Compound, Symmetry, Case, Theory, Result, expt.
GaAlS3, -, ultrathin sheet, LDA, electron affinity 3.96 eV, -
Li2TlICl2, I-42m, -, r²SCAN, volume 27.0 Å³ per atom, -
V15Rh, #221, -, SG4, density of states within about 0.4 eV of the Fermi level 1.440 states/eV per atom, -
4H-SiC, P63mc, "Nb substituting for Si (site 1 of 2), 1 in 16", r2SCAN+rVV10, net spin moment of the cell 1 μB; largest spin moment on one atom 0.437 μB, -
CaLa2Ir, R-3m, -, r²SCAN, elastic Debye temperature 137.9 K, -
IrSnSe, #14, "(1 0 0) face, 11.8 Å thick", r²SCAN, ionization energy 4.33 eV, -
O'3-sodium nickel dioxide, #12, -, r²SCAN, largest spin moment on one atom 0.848 μB, "ordered moment = 1 μB (monoclinic Jahn-Teller distorted layered structure, powder, for Ni, neutron diffraction)"
Mg3CdZn4O8, #156, "neutral vacant Zn site (Va(Zn)) (site 1 of 4), 48-atom supercell, elemental reference states", r²SCAN, formation energy 6.09 eV, -